{"formula": "orthorhombic TiCoSi", "sg": "Pnma, no. 62", "lab value": "a = 6.1 Å (powder, Guinier X-ray diffraction, on the paper's own axes)", "xc": "PBE", "lattice constant a [Å]": 6.120, "lattice constant b [Å]": 3.713, "lattice constant c [Å]": 6.902, "density [g/cm³]": 5.713, "mean distance to the nearest neighbour [Å]": 2.397, "shortest distance between two atoms [Å]": 2.287}
{"formula": "trigonal TiSi2TaC4", "sg": "P3m1, no. 156", "case": "Pb on the Ti site, 1 of 4 replaced", "xc": "PBE", "lattice constant a [Å]": 3.233, "lattice constant c [Å]": 11.00, "mean distance from the doped site to its 4 nearest neighbours [Å]": 2.238, "change in volume per atom [%]": 2.195}